Computed values

Compound & Space group & Method & Remark & Result & expt. \\
\hline
barium vanadium oxide (BaV6O11) & P63/mmc & BLYP & - & a-axis lattice constant 5.892 angstrom; unit cell dimension c 13.490 angstrom & - \\
cesium lutetium sulfide (CsLu7S11) & Cmce & HSE06 & - & a-axis lattice constant 15.384 angstrom; lattice parameter b 13.424 angstrom; unit cell dimension c 18.865 angstrom & a = 15.228, b = 13.357, c = 18.777 Å (293 K, diffraction, on the paper's own axes) \\
barium gallium tin selenide (Ba4Ga4SnSe12) & P-421c & r2SCAN+D3 & - & a-axis lattice constant 13.670 angstrom; unit cell dimension c 6.489 angstrom & a = 13.607, c = 6.51 Å (tetragonal) \\
samarium bismuth tungsten oxide (SmBiW2O9) & Pnma & vdW-DF-cx & - & a-axis lattice constant 32.497 angstrom; lattice parameter b 5.667 angstrom; unit cell dimension c 3.973 angstrom & a = 32.38, b = 5.664, c = 3.996 Å (293 K, diffraction, on the paper's own axes) \\
cubic Tl2Cd2(SO4)3 & - & PBE+D3 & D3 may have made this false & a-axis lattice constant 10.543 angstrom & a = 10.421 Å (295 K, diffraction) \\
cubic perovskite RbCaF3 & - & r2SCANh & - & a-axis lattice constant 4.444 angstrom & a = 4.45 Å (cubic perovskite) \\
Ba5(BO3)3F & Pnma & r2SCAN & - & a-axis lattice constant 7.634 angstrom; lattice parameter b 14.835 angstrom; unit cell dimension c 10.304 angstrom & a = 7.608, b = 14.83, c = 10.287 Å (293 K, diffraction, on the paper's own axes) \\
bcc Cs & - & optB86b-vdW & - & a-axis lattice constant 5.944 angstrom & a = 6.06 Å (bcc) \\
L12 TaRh3 & - & B3LYP & - & a-axis lattice constant 3.903 angstrom & a = 3.86 Å \\
skutterudite EuRu4Sb12 & - & r2SCAN & - & a-axis lattice constant 9.341 angstrom & a = 9.282 Å (X-ray diffraction) \\
barium erbium zinc oxide (BaEr2ZnO5) & Pnma & revPBE & - & a-axis lattice constant 12.409 angstrom; lattice parameter b 5.747 angstrom; unit cell dimension c 7.144 angstrom & a = 12.298, b = 5.694, c = 7.045 Å (powder X-ray Rietveld refinement, on the paper's own axes) \\
β-GeS2 & P21/c & vdW-DF2 & - & a-axis lattice constant 6.995 angstrom; lattice parameter b 16.780 angstrom; unit cell dimension c 11.699 angstrom; angle β between lattice vectors a and c 91.58 ° & a = 6.695, b = 16.037, c = 11.423 Å (monoclinic layered, single crystal, 300 K, single-crystal X-ray diffraction, on the paper's own axes) \\